| Formula | Symmetry | Case | Functional | Remark | Result | measured |
|---|---|---|---|---|---|---|
| rutile vanadium(IV) oxide | - | - | DFT-PBE | - | average DOS within approximately ±0.2 eV of the Fermi level 0.508 states/eV per atom; spin polarisation near the Fermi level 99.26 %; maximum atom-resolved spin moment 1.047 μ_B | - |
| Zn2Mn3O5 | I4/mmm | same cell size and shape as Cd2Mn3O5 | DFT-PBEsol | - | magnetic moment 1.49 μB per atom | - |
| NbSnMo2S8 | P-6m2 | - | rVV10 | - | E_form -0.75 eV per atom | - |
| Zn2SSe | R3m | - | DFT-PBE | - | E_form -0.79 eV per atom | - |
| Mn3PtCu2Sb3 | P3m1 | - | PET-OMat-S (machine-learned potential) | - | E_form -0.07 eV per atom | - |
| hafnium(IV) sulfide | Fd-3m | - | DFT-PBEsol | - | reciprocal of the direction-averaged inverse hole effective mass 0.385 mₑ; polycrystalline shear modulus in the Voigt-Reuss-Hill approximation 31.45 GPa; polycrystalline Young's modulus (Hill) 76.86 GPa; C11 75.74 GPa; C12 31.19 GPa | - |
| In2B2PSbAs2 | C2 | - | PBEsol+D3(BJ) | doubtful: it includes the strain energy of another functional's geometry | E_form 0.10 eV per atom | - |
| Mg2SnSe6S | - | sheet | vdW-DF | - | calculated energy band gap 1.70 eV | - |
| PbBaZr2O6 | P4/mmm | +2% uniaxial strain along [100] | PET-MAD-S 1.6 (machine-learned potential) | - | E(ε) − E(0) 4.703 meV/atom; axial stress under uniaxial loading (tensile positive) 4.998 GPa | - |
| Ga3Al5As8 | P3m1 | +1.2% biaxial strain in the (11-20) plane | DFT-r2SCAN | - | cell volume per atom 23.2 A^3/atom | - |
| tetragonal barium metatitanate | - | (001)-plane biaxial strain: -2% | DFT-PBEsol | - | cell volume per atom 12.5 A^3/atom | unstrained BaTiO3 (P4mm): volume = 12.85 Å³/atom (diffraction) |
| 3R-MoSe2 | R3m | +1% biaxial strain in the (0001) plane | rev-vdW-DF2 | - | unit cell dimension a 3.340 Å; cell parameter along the c axis 19.33 Å; theoretical density 6.775 g/cm³; average nearest-neighbor distance ⟨d_NN⟩ 2.546 Å; shortest bond length from Se to its first coordination sphere 2.546 Å; longest Se bond length in the first coordination shell 2.547 Å | unstrained MoSe2 (3R, R3m): a = 3.292, c = 19.392 Å; unstrained MoSe2 (P63/mmc): density = 6.9 g/cm³ |
| Mo3WSe8 | Imm2 | (010)-plane biaxial strain: +2.4% | PET-OMat-S+D3(BJ) (machine-learned potential) | - | cell volume per atom 20.5 A^3/atom | - |
| BiSbTe3 | - | sheet, uniaxially strained in-plane by +0.75%, normal to a shortest lattice vector | DFT-PBEsol | - | ionisation energy 5.18 eV | - |
| YCd4SbO4 | P4/mmm | - | DFT-r2SCAN | - | polycrystalline shear modulus in the Voigt-Reuss-Hill approximation 33.14 GPa; polycrystalline Young's modulus (Hill) 88.29 GPa; C11 139.2 GPa; C12 86.42 GPa; C13 55.64 GPa | - |
| RhHgPb4 | I422 | uniaxially strained by +1.5% along [100] | SCAN | - | average DOS within approximately ±0.2 eV of the Fermi level 0.555 states/eV per atom | - |
| rock-salt RbI | Fm-3m | - | DFT-r2SCAN | - | reciprocal of the direction-averaged inverse hole effective mass 1.215 mₑ; melting temperature 811.8 K | melting point = 642 °C (phase diagram study) |
| VMoSe2Te2 | P3m1 | - | PBE+D3(BJ) | doubtful | average DOS within approximately ±0.2 eV of the Fermi level 0.212 states/eV per atom; spin polarisation near the Fermi level -45.43 % | - |
| BePbSTe | R3m | - | PET-OMAD-S (machine-learned potential) | - | E_form -0.45 eV per atom | - |
| LiFeHf2O6 | Pmm2 | pressure: 8 GPa | DFT-HSE06 | - | maximum atom-resolved spin moment 4.183 μ_B | - |
| palmierite-type strontium orthovanadate | - | uniaxially strained by -1.2% along [0001] | DFT-r2SCAN | - | wavenumber of the lowest-lying optical phonon at the Brillouin zone centre (negative if imaginary) -70.60 cm⁻¹; one-third of the trace of the high-frequency dielectric tensor 3.592; n_avg (long-wavelength limit, mean over directions) 1.895; optical birefringence (extraordinary minus ordinary) 0.013 | - |
| brownmillerite-type Sr2In2O5 | - | under uniaxial strain of +1.6% in the [100] direction, other dimensions fixed | DFT-PBEsol | - | E(ε) − E(0) 1.632 meV/atom; axial stress under uniaxial loading (tensile positive) 2.409 GPa | - |
| Hf3NbO8 | P-4m2 | - | optB88-vdW | - | average DOS within approximately ±0.4 eV of the Fermi level 0.259 states/eV per atom | - |
| Hf2Ni3Si4 | Cmce | - | DFT-PBE | - | cell volume per atom 13.5 A^3/atom | - |
| MoRuN2 | P63/mmc | - | PET-OMat-S (machine-learned potential) | - | cell volume per atom 10.0 A^3/atom | - |
| NiCuAl2 | P2/m | (001)-plane biaxial strain: -0.5% | DFT-PBEsol | - | average DOS within approximately ±0.2 eV of the Fermi level 0.356 states/eV per atom; Fermi-surface average of v_F 6.791 10⁵ m/s; E(ε) − E(0) 0.634 meV/atom; ⟨σ_∥⟩ (tension positive) -1.554 GPa | - |
| shandite-type Ni3Pb2Se2 | R-3m | (10-10)-plane biaxial strain: -0.75% | DFT-PBEsol | - | cell parameter along the c axis 14.12 Å; theoretical density 9.804 g/cm³; average nearest-neighbor distance ⟨d_NN⟩ 2.430 Å; shortest bond length from Ni to its first coordination sphere 2.280 Å; longest Ni bond length in the first coordination shell 2.281 Å; ε_zz (z normal to the (10-10) plane) 0.888 % | unstrained Ni3Pb2Se2 (R-3m): a = 5.617, c = 14.286 Å (diffraction) |
| Cs3Rb2Br2I3 | I4/mmm | uniaxially strained by +2.4% along [001] | DFT-PBEsol | - | reciprocal of the direction-averaged inverse hole effective mass 1.074 mₑ; E(ε) − E(0) 1.956 meV/atom; axial stress under uniaxial loading (tensile positive) 0.520 GPa | - |
| AlGa2N3 | P-3m1 | - | DFT (LDA) | doubtful | reciprocal of the direction-averaged inverse hole effective mass 0.728 mₑ | - |
| LiAg2Ga | Fm-3m | - | DFT-PBEsol | - | theoretical density 7.938 g/cm³; average nearest-neighbor distance ⟨d_NN⟩ 2.708 Å; unit cell dimension a 6.254 Å; avg. NN distance at the Ga site (8 neighbors) 2.708 Å | - |
| K2OsI5Br | I4mm | - | SevenNet-l3i5 (machine-learned potential) | without LO-TO splitting | top zone-centre optical mode 181 cm⁻¹ | - |
| hcp metallic silver | P63/mmc | (11-20)-plane biaxial strain: +0.75% | DFT-PBEsol | - | calculated energy band gap 0.00 eV | unstrained Ag (Fm-3m): band gap = 0 eV (a metal, no gap) |